{"compound": "monoclinic AlTaO4", "space_group": "C2/m", "system": "under uniaxial strain of -0.75% in the [010] direction", "method": "HSE06@PBE", "theoretical smallest direct gap [eV]": 6.368}
{"compound": "trigonal NiAl2", "space_group": "P-3m1", "system": "+1.5% equibiaxial strain in (0001), other strain components zero", "method": "MS2", "density of states within about 0.2 eV of the Fermi level [states/eV per atom]": 0.411, "energy relative to the unstrained cell [meV/atom]": 5.310, "mean in-plane stress, positive in tension [GPa]": 3.984}
{"compound": "chalcopyrite AgInTe2", "method": "DFT (r2SCAN)", "remark": "doubtful: it includes the strain energy of another functional's geometry", "energy relative to the R3m structure [meV/atom]": -63.82}
{"compound": "trigonal Ga2NP", "space_group": "P3m1", "method": "DFT (PBEsol)", "formation energy [eV/atom]": -0.2}
{"compound": "rhombohedral PbSb2O6", "space_group": "R-3m", "measured": "PbSb2O6 (P-31m): volume = 14.49 Å³/atom (diffraction)", "method": "PET-OMat-S (machine-learned potential)", "volume [Å³/atom]": 13}
{"compound": "monoclinic TiHfCN", "space_group": "Cm", "system": "under uniaxial strain of +0.75% in the [010] direction", "method": "DFT (PBEsol)", "longest distance from Ti to its first shell of neighbours [Å]": 2.245, "mean transverse strain [%]": -0.159}
{"compound": "PtTe2", "space_group": "P-3m1", "method": "PBE+D3(BJ)", "remark": "doubtful", "mean Fermi velocity [10⁵ m/s]": 5.448}
{"compound": "Mn3Fe5", "space_group": "Cmm2", "method": "MACE-MPA-0 (machine-learned potential)", "lowest optical phonon at the zone centre (negative if imaginary) [cm⁻¹]": 46.68}
{"compound": "InSc3N4", "space_group": "P-6m2", "system": "+0.75% shear strain between [11-20] and [0001]", "method": "r²SCAN+D3(BJ)", "theoretical smallest direct gap [eV]": 1.750}
{"compound": "orthorhombic Ni3Cu", "space_group": "Cmmm", "method": "DFT-LDA", "net magnetic moment [μB/atom]": 0.3}
{"compound": "rhombohedral Ti4NbN5", "space_group": "R-3m", "system": "constrained to the Hf4NbN5 lattice", "method": "rev-vdW-DF2", "density of states within about 0.2 eV of the Fermi level [states/eV per atom]": 0.518}
{"compound": "cubic perovskite LaAlO3", "method": "DFT (PBEsol)", "energy relative to the Imma structure [meV/atom]": 5.41}
{"compound": "monoclinic AuBiCl4", "space_group": "C2/m", "method": "PBE+D3(BJ)", "remark": "doubtful", "hole mass (harmonic mean over directions) [m_e]": 1.785}
{"compound": "CuAu-I GaAlAs2", "system": "+2% (001) biaxial strain", "method": "PET-OMat-S (machine-learned potential)", "lowest optical phonon at the zone centre (negative if imaginary) [cm⁻¹]": 87.09}
{"compound": "WZrS4", "system": "two-dimensional (2D) nanosheet, constrained to the WMoS4 lattice", "method": "DFT (PBE)", "work function [eV]": 5.8}
{"compound": "Sn2BiNbO6", "space_group": "Amm2", "method": "AM05", "mean electron effective mass [m_e]": 0.57}
{"compound": "monoclinic FeNiCl4", "space_group": "C2/m", "system": "under uniaxial strain of -1.6% in the [010] direction", "method": "rev-vdW-DF2", "volume [Å³/atom]": 20}
{"compound": "TiVN2", "space_group": "Pmm2", "method": "GFN1-xTB (tight binding)", "volume [Å³/atom]": 9}
{"compound": "monoclinic Si11C", "space_group": "Pm", "system": "-1% (001) biaxial strain", "method": "GFN1-xTB (tight binding)", "volume [Å³/atom]": 20}
{"compound": "β1-NiZn", "method": "DFT (PBE)", "elastic constant C13 [GPa]": 134.1, "elastic constant C33 [GPa]": 173.3, "elastic constant C44 [GPa]": 103.6, "Drude plasma energy (mean over directions) [eV]": 6.203, "Drude plasma energy (in the basal plane) [eV]": 5.337, "Drude plasma energy (along c) [eV]": 7.646}
{"compound": "In4Ga4P5As3", "space_group": "Cm", "system": "Cm order with 50% unlike pairs", "method": "DFT-LDA", "remark": "doubtful: it includes the strain energy of another functional's geometry", "formation energy [eV/atom]": -0.2}
{"compound": "CrMn2", "space_group": "Fmmm", "method": "DFT (PBEsol)", "volume [Å³/atom]": 11}
{"compound": "cubic Ni2TiO4", "space_group": "Fd-3m", "method": "DFT (r2SCAN)", "remark": "doubtful: it includes the strain energy of another functional's geometry", "formation energy [eV/atom]": -2.1}
{"compound": "IrCuAl4", "space_group": "P4/mmm", "method": "PET-OMat-S (machine-learned potential)", "shear modulus (Hill average) [GPa]": 47.48, "Young's modulus (Hill average) [GPa]": 125.2, "elastic constant C11 [GPa]": 192.5, "elastic constant C12 [GPa]": 33.68, "elastic constant C13 [GPa]": 94.95, "elastic constant C33 [GPa]": 239.9}